When MgZn$_2$O$_3$ (space group P3m1, no. 156) (-0.75% biaxial strain in the (10-10) plane) is calculated with PBEsol, the lattice constant c is 15.40 Å, the density is 4.770 g/cm³, the mean distance to the nearest neighbour is 1.969 Å, the shortest distance from Zn to its first shell of neighbours is 1.970 Å, the longest distance from Zn to its first shell of neighbours is 1.986 Å and the strain normal to the (10-10) plane is 0.818 %.
We ran PBEsol on CaCd$_2$ (space group Imma, no. 74) (remark: doubtful) and found that its lattice constant c is 8.356 Å.
When MgCdSn2O6 (space group R3) (+1.5% biaxial strain in the (10-10) plane) is calculated with PBEsol, the lattice constant c is 14.64 Å, the density is 6.318 g/cm³, the mean distance to the nearest neighbour is 2.077 Å, the shortest distance from Sn to its first shell of neighbours is 2.051 Å, the longest distance from Sn to its first shell of neighbours is 2.147 Å and the strain normal to the (10-10) plane is -1.159 %.
When S (space group P3$_2$21, no. 154) (+3% uniaxial strain along [1-100]) is calculated with PBE+D3(BJ), the lattice constant c is 4.420 Å, the density is 2.245 g/cm³, the mean distance to the nearest neighbour is 2.083 Å, the shortest distance from S to its first shell of neighbours is 2.083 Å, the longest distance from S to its first shell of neighbours is 2.085 Å and the mean transverse strain is -0.781 %. Experimentally, unstrained S (phase not stated) has a density of 2.1 g/cm³ (293 K, higher of two allotrope values).
We ran r2SCAN on MgCd4ZnS6 (space group P3m1) (-1.2% biaxial strain in the (10-10) plane) and found that its lattice constant c is 19.80 Å, its density is 4.269 g/cm³, its mean distance to the nearest neighbour is 2.457 Å, its shortest distance from Cd to its first shell of neighbours is 2.515 Å, its longest distance from Cd to its first shell of neighbours is 2.538 Å and its strain normal to the (10-10) plane is 1.353 %.
We ran PBEsol on PdCoO$_2$ delafossite (remark: doubtful) and found that its lattice constant c is 17.63 Å. When it is measured, a = 2.83, c = 17.73 Å (3R delafossite, 300 K).
We ran r2SCAN on t-LaVO$_4$ (+2% biaxial strain in the (100) plane) and found that its lattice constant c is 6.680 Å, its density is 4.495 g/cm³, its mean distance to the nearest neighbour is 1.843 Å, its shortest distance from La to its first shell of neighbours is 2.443 Å, its longest distance from La to its first shell of neighbours is 2.609 Å and its strain normal to the (100) plane is -1.149 %. As measured, unstrained LaVO4 (I41/amd) has a = 7.458, c = 6.542 Å (X-ray diffraction).
When PbCdSeTe (space group R3m, no. 160) (+1.2% biaxial strain in the (10-10) plane) is calculated with PBE, the lattice constant c is 21.54 Å, the density is 7.375 g/cm³, the mean distance to the nearest neighbour is 2.988 Å, the shortest distance from Te to its first shell of neighbours is 3.045 Å, the longest distance from Te to its first shell of neighbours is 3.255 Å and the strain normal to the (10-10) plane is -1.159 %.
We ran PBE+D3(BJ) on Mo2PSe2 (space group R-3m) (remark: doubtful) and found that its lattice constant c is 23.90 Å.
When Sr$_2$TiNbO$_6$ (space group P4/mmm, no. 123) (+1.5% uniaxial strain along [100]) is calculated with PBE, the lattice constant c is 7.981 Å, the density is 5.276 g/cm³, the mean distance to the nearest neighbour is 2.149 Å, the shortest distance from Sr to its first shell of neighbours is 2.737 Å, the longest distance from Sr to its first shell of neighbours is 2.937 Å and the mean transverse strain is -0.317 %.
When ordered Ge$_{0.6}$Si$_{0.4}$ (space group R3m, no. 160) (-1.5% biaxial strain in the (100) plane) is calculated with PBEsol, the lattice constant c is 47.59 Å, the density is 4.285 g/cm³, the mean distance to the nearest neighbour is 2.386 Å, the shortest distance from Si to its first shell of neighbours is 2.373 Å, the longest distance from Si to its first shell of neighbours is 2.410 Å and the strain normal to the (100) plane is 0.709 %.
We ran PBEsol on MnCo6Pt (space group P4/mmm) (+0.75% biaxial strain in the (100) plane) and found that its lattice constant c is 7.111 Å, its density is 11.26 g/cm³, its mean distance to the nearest neighbour is 2.463 Å, its shortest distance from Co to its first shell of neighbours is 2.448 Å, its longest distance from Co to its first shell of neighbours is 2.568 Å and its strain normal to the (100) plane is -0.637 %.
When InGaN2 (space group P-4m2) (+1% uniaxial strain along [100]) is calculated with PBE, the lattice constant c is 4.813 Å, the density is 6.351 g/cm³, the mean distance to the nearest neighbour is 2.043 Å, the shortest distance from N to its first shell of neighbours is 1.999 Å, the longest distance from N to its first shell of neighbours is 2.169 Å and the mean transverse strain is -0.269 %.
When Co$_3$Au$_3$O$_8$ (space group R32, no. 155) is calculated with PBE (remark: doubtful), the lattice constant c is 9.657 Å.
We ran PBE on ordered Hf$_{0.75}$Zr$_{0.25}$O$_2$ (space group P$\bar{4}$m2, no. 115) (+1.5% uniaxial strain along [100]) and found that its lattice constant c is 10.47 Å, its density is 9.194 g/cm³, its mean distance to the nearest neighbour is 2.067 Å, its shortest distance from Zr to its first shell of neighbours is 2.066 Å, its longest distance from Zr to its first shell of neighbours is 2.090 Å and its mean transverse strain is -0.495 %.
We ran r2SCAN on Sr2TiRuO6 (space group P4/mmm) (+2.4% biaxial strain in the (100) plane) and found that its lattice constant c is 8.056 Å, its density is 5.564 g/cm³, its mean distance to the nearest neighbour is 2.130 Å, its shortest distance from Ru to its first shell of neighbours is 1.938 Å, its longest distance from Ru to its first shell of neighbours is 2.041 Å and its strain normal to the (100) plane is -1.191 %.
When AgCoAl$_2$ (space group R3m, no. 160) is calculated with PBE (remark: doubtful), the lattice constant c is 25.81 Å.
We ran PBE+D3(BJ) on TaMoS4 (space group P-3m1) (-0.8% biaxial strain in the (10-10) plane) and found that its lattice constant c is 23.82 Å, its density is 6.295 g/cm³, its mean distance to the nearest neighbour is 2.427 Å, its shortest distance from Mo to its first shell of neighbours is 2.409 Å, its longest distance from Mo to its first shell of neighbours is 2.419 Å and its strain normal to the (10-10) plane is 0.272 %.
When Cu$_2$InAlO$_4$ (space group P$\bar{3}$m1, no. 164) (+1.5% biaxial strain in the (10-10) plane) is calculated with PBEsol, the lattice constant c is 11.69 Å, the density is 5.821 g/cm³, the mean distance to the nearest neighbour is 1.906 Å, the shortest distance from Cu to its first shell of neighbours is 1.856 Å and the longest distance from Cu to its first shell of neighbours is 1.865 Å.
When α-Si$_3$N$_4$ (+0.8% biaxial strain in the (10-10) plane) is calculated with PBE, the lattice constant c is 5.705 Å, the density is 3.084 g/cm³, the mean distance to the nearest neighbour is 1.745 Å, the shortest distance from N to its first shell of neighbours is 1.739 Å, the longest distance from N to its first shell of neighbours is 1.769 Å and the strain normal to the (10-10) plane is -0.521 %. As measured, unstrained Si3N4 (alpha, P31c) has a = 7.766, c = 5.6 Å. As measured, unstrained Si3N4 (α hexagonal, P31c) has a density of 3.18 g/cm³ (theoretical density).
We ran PBE on NaLiNb$_2$O$_6$ (space group R3, no. 146) (+1.6% biaxial strain in the (11-20) plane) and found that its lattice constant c is 14.24 Å, its density is 4.284 g/cm³, its mean distance to the nearest neighbour is 1.954 Å, its shortest distance from Na to its first shell of neighbours is 2.361 Å, its longest distance from Na to its first shell of neighbours is 2.558 Å and its strain normal to the (11-20) plane is -0.838 %.
We ran PBE on Sc$_2$AsPO$_8$ (space group I$\bar{4}$m2, no. 119) (+2% uniaxial strain along [100]) and found that its lattice constant c is 5.973 Å, its density is 3.861 g/cm³, its mean distance to the nearest neighbour is 1.731 Å, its shortest distance from P to its first shell of neighbours is 1.558 Å, its longest distance from P to its first shell of neighbours is 1.562 Å and its mean transverse strain is -0.333 %.
When Fe2CoAl (space group P4/mmm) is calculated with PBEsol (remark: doubtful), the lattice constant c is 6.213 Å.
We ran PBEsol on La$_2$ReO$_5$ (space group I4/m, no. 87) (-1% uniaxial strain along [110]) and found that its lattice constant c is 5.980 Å, its density is 7.690 g/cm³, its mean distance to the nearest neighbour is 2.101 Å, its shortest distance from O to its first shell of neighbours is 1.927 Å, its longest distance from O to its first shell of neighbours is 2.395 Å and its mean transverse strain is 0.342 %.